DFT results

Ba2PtCuAl4 (space group Amm2)
functional: PBEsol
cell volume per atom: 23.2 Å^3/atom

Sc2Cr2CSi2 (space group C2/m), +1% [001] uniaxial strain
functional: PBEsol
mean density of states in a window of roughly ±0.2 eV centred on E_F: 0.388 states/eV per atom
E_strain: 0.647 meV atom⁻¹
uniaxial stress (tension positive): 1.534 GPa

CsCl-type indium monotelluride, under 6 GPa pressure
functional: SCAN
cell volume per atom: 25.2 Å^3/atom
expt.: InTe (Fm-3m) at ambient pressure: volume = 29.22 Å³/atom (diffraction)

Pd4Cu3Ge (space group I4/mmm), (001)-plane biaxial strain: +1.2%
functional: r2SCAN
mean density of states in a window of roughly ±0.2 eV centred on E_F: 0.307 states/eV per atom
E_strain: 2.104 meV atom⁻¹
⟨σ_∥⟩ (tension positive): 2.170 GPa

Sc2Co4SnGe (space group P4/nmm)
functional: r2SCAN+rVV10
cell volume per atom: 13.7 Å^3/atom

YRh2GaGe (space group P4/nmm)
functional: r2SCAN
incompressibility: 148 GPa

PtAgCuAl (space group Pmmm)
functional: LAK
calculated energy gap: 0.00 eV

Cr3Pd (space group Pm-3n), keeping the V3Pd lattice
functional: r2SCAN
mean nearest-neighbor separation: 2.464 Å
mean distance d_avg of the 14 nearest atoms from the Cr site: 2.781 Å

Cr3NbZr2N6 (space group P3m1)
functional: TASK
net magnetic moment μ: 0.66 μ_B/atom

CO2 (space group P42/mnm)
functional: HSE06+D3
calculated energy gap: 8.33 eV

CSe2 (space group P42/mnm), at 1.5 GPa
functional: PET-OMat-S+D3(BJ) (machine-learned potential)
cell volume per atom: 25.7 Å^3/atom

MgY2Te4 (space group R-3m)
functional: DD-r2SCANH
calculated lowest direct bandgap: 2.813 eV

RbTlCu4Cl4I2 (space group Pm)
functional: LDA
remark: doubtful: it includes the strain energy of another functional's geometry
E_form: -0.81 eV atom⁻¹

Ir2NiAg3 (space group C2/m)
functional: WC
mean density of states in a window of roughly ±0.2 eV centred on E_F: 1.250 states/eV per atom

Pt2Zn4GaSi (space group P-62m)
functional: r2SCAN
calculated energy gap: 0.00 eV

C12H4F4Cl2Se2 (space group P-1)
functional: r2SCAN+D3(BJ)
remark: doubtful
conduction-band effective mass: 5.32 mₑ